Within DFT-PBE, Sc substituting for Zr in ZrTi3Si4 (space group Pm) (under -2.4% of biaxial strain in the (100) plane (on the ordered crystal's own axes), 1 in 4) is found to have an electronic density of states near the Fermi level (within about 0.4 eV) of 0.403 states/eV per atom.

Measurements on Ga2S3 (Cc) find a volume of 21.34 Å³/atom (294 K, diffraction). Within DFT-PBE, digallium trisulfide (space group #148) is found to have an average volume per atom of 19.4 Å3/atom.